First-principles data

ScZr$_2$AgCu$_2$Al$_3$ (Amm2, #38) by SCAN+rVV10 → volume 17.0 Å³/atom
LiAgF$_2$ (P6$_3$/mmc, #194) by DFT (r2SCAN) → volume 10.9 Å³/atom
cubic inverse perovskite Sr$_3$GeO by SevenNet-0 (machine-learned potential) → volume 26.5 Å³/atom; vs measured: Sr3GeO (Pnma): volume 25.73 Å³/atom (diffraction)
MgSc$_2$O$_4$ (Fd$\bar{3}$m, #227) by DFT (r2SCAN) → volume 11.9 Å³/atom
YHfIrZn (F$\bar{4}$3m, #216) by DFT (r2SCAN) → volume 19.2 Å³/atom
Nb2PdSi2 (Immm) by hybrid DFT (HSE06) → volume 15.1 Å³/atom
LaGa$_6$AlN$_8$ (P$\bar{4}$2m, #111) by PET-OMAD-S (machine-learned potential) → volume 12.3 Å³/atom
Mg6SSe2Te3 (Pm), -1.2% biaxial strain in the (100) plane by PET-OMAD-S (machine-learned potential) → volume 28.5 Å³/atom
HfMoGa (Imma) by DFT (r2SCAN) → volume 17.2 Å³/atom
In$_2$Ga$_2$P$_3$Sb (Amm2, #38) by PBE0 → volume 24.9 Å³/atom
CdMg$_3$S$_4$ (R3m, #160), under an applied pressure of 0.5 GPa by SevenNet-0 (machine-learned potential) → volume 23.7 Å³/atom
Ba$_4$Cd (P$\bar{1}$, #2) by DFT (PBEsol) → volume 48.7 Å³/atom
Al$_4$NAs$_3$ (Pmm2, #25) by r2SCAN+D3(BJ) → volume 18.7 Å³/atom
Cd$_2$MnI$_2$Cl$_4$ (C2/m, #12) by DFT (LDA) → volume 27.4 Å³/atom
Mn$_2$CdGe (I4mm, #107) by PET-OMat-S (machine-learned potential) → volume 15.9 Å³/atom
MgAl$_2$Se$_4$ (R$\bar{3}$m, #166) by HSE06+D3 → volume 24.1 Å³/atom